When SbSc3Se6 (P21/m) is calculated with HSE06+D3(BJ), the calculated direct gap E_g,dir is 1.662 eV. We ran r2SCAN+D3(BJ)-ATM+SOC on Ga5N3As2 (C2) and found that its average volume per atom is 15.0 Å^3/atom. When C7H3ClN2O2 (P-1) (under 1.5 GPa) is calculated with DFT-LDA, the calculated E_gap is 2.48 eV. We ran r2SCAN meta-GGA on Pd9NiIn2 intermetallic (P4/mmm) and found that its magnetic moment is 0.16 Bohr magnetons per atom. When Mn6SiGeC2 (I-42m) is calculated with DFT-LDA, the calculated E_gap is 0.00 eV. When NiAs-type MgTe (+2% axial strain along [11-20] at fixed cross-section) is calculated with LC-ωPBE, the calculated direct gap E_g,dir is 7.063 eV. Experimentally, unstrained MgTe (F-43m) has a band gap of 3.6 eV. When HfTiSn2Se2Te6 (P1) is calculated with rVV10 (remark: doubtful: it relaxed to a cell whose proportions differ from the given one's by over 8%), the heat of formation is -0.44 eV per atom. When SnHg3S4 (tin mercury sulfide) (P-43m) (ε_biax = +2% in the (001) plane) is calculated with r2SCAN+SOC, the energy difference ΔE with respect to the unstrained lattice is 2.027 meV/atom and the average in-plane stress (σ_xx + σ_yy)/2 (tensile > 0) is 0.585 GPa. When Zr5CdPb3 intermetallic (P63/mcm) (ε_biax = +1% in the (0001) plane) is calculated with GGA-PBEsol, the average volume per atom is 22.3 Å^3/atom. When CaLuSeS (P4mm) is calculated with SevenNet-0 (machine-learned potential), the frequency of the lowest Γ-point optical mode (negative values denote imaginary frequencies) is 45.02 cm⁻¹. When Be2Hg3SSe4 (R3m) is calculated with HSE12s, the calculated E_gap is 0.79 eV. When ScGaCl6 (scandium gallium chloride) (C2) is calculated with rev-vdW-DF2, the frequency of the lowest Γ-point optical mode (negative values denote imaginary frequencies) is 80.79 cm⁻¹, the threshold energy for strong absorption (10 per micrometer) is 3.385 eV, the R at 589 nm is 13.30 %, the 589 nm refractive index is 2.148, the extinction coefficient at 589 nm is 0.000 and the 193 nm refractive index is 1.766.